DFT results

Formula & Space group & System & experiment & Functional & Calculated electronic band gap [eV] \\
\hline
bismuth tellurium iodide (BiTeI) & P3m1 & geometry: r2SCAN-rVV10 & band gap = 0.38 eV (trigonal layered ambient-pressure phase) & G₀W₀@PBE & 1.7 \\